Y4N3 in Pm-3m, No. 221 | SCAN+rVV10 | volume per atom 16.7 Å³/atom
Zr3Mo3C4 in C2, No. 5 | PBEsol | volume per atom 13.0 Å³/atom
CdZn2O3 in P3m1, No. 156 | r2SCAN | length of lattice vector a 3.306 angstrom | unit-cell edge length c 8.329 angstrom | density ρ 6.132 g/cm^3 | avg. NN distance r_NN 1.991 angstrom
Ga2Al4N3As3 in Cm, +1.6% uniaxial strain along [100] | HSE06 (remark: doubtful: this method may have relaxed the cell to another structure than the given one) | computed energy band gap 0.69 eV
Hf3S2Se3Te in Cm, No. 8 | mBJ | computed min. direct gap 0.786 eV
SiGe in P-3m1, -0.75% biaxial strain in the (0001) plane | WC | volume per atom 21.1 Å³/atom
Al3InO4 in Amm2, No. 38 | SevenNet-l3i5 (machine-learned potential) | highest zone-center phonon frequency of the computed cell 640.7 1/cm
In2B3P4As in R3m | r2SCAN+D3(BJ) | computed energy band gap 0.00 eV
titanium nickel tin in P6_3/mmc, No. 194 | LDA (remark: doubtful: it includes the strain energy of another functional's geometry) | formation energy -0.46 eV atom⁻¹
LaNiO4 in P-1, No. 2, +2% [001] uniaxial strain | TASK | computed energy band gap 0.00 eV
Ag2Al2Se3S in C2, No. 5 | HSE06 | computed energy band gap 2.53 eV
NaSnH in P2_1/m, No. 11 | PBEsol | volume per atom 20.8 Å³/atom
ZrTiSi4 in C2/m | SG4 | DOS near E_F (about ±0.2 eV) 0.609 states/eV per atom
In2Al2N3P in Cm, No. 8 | r2SCAN | volume per atom 15.1 Å³/atom
CaZn4Se4Te in Imm2, No. 44, shear strain of +3% between the [100] and [010] directions | PBEsol | E_strain 0.785 meV atom⁻¹ | shear stress 0.328 GPa
alpha′-gallium(III) sulfide in Cc, No. 9, -0.5% [010] uniaxial strain | HSE06 (remark: without LO-TO splitting) | highest Γ-point phonon frequency 410 1/cm [experiment: unstrained Ga2S3 (Cc): highest zone-centre phonon = 407 cm⁻¹ (powder, Raman scattering)]
Na2YBiSe4 in P2/m, No. 10 | HSE06 | average distance from the Y site to its 6 nearest neighbors 2.881 angstrom
Ti5W in P4/mmm, No. 123 | HISS | DOS near E_F (about ±0.2 eV) 1.169 states/eV per atom
HfPb2 in Cmcm, No. 63 | HSE06 | computed energy band gap 0.00 eV
CrWCu8 in P2/m, No. 10 | PBEsol | volume per atom 11.9 Å³/atom
Zn5S4Te in I-4, No. 82 | PBEsol | static ε_r 9.8
SrPdF6 in R-3, No. 148 | PET-MAD-S 1.6+D3(BJ) (machine-learned potential) | C11 36.67 GPa | C12 22.81 GPa | C13 19.64 GPa | C33 43.30 GPa | C44 16.14 GPa
Cs5AuBr4 in I4/mmm, No. 139 | PBEsol | min. optical phonon freq. at Γ (imag. as negative) 12.99 1/cm | mean clamped-ion dielectric constant 2.898 | directionally averaged long-wavelength refractive index 1.702 | birefringence (n_e − n_o) -0.021
CaIn2SnO6 in R3, No. 146 | HISS | computed min. direct gap 4.564 eV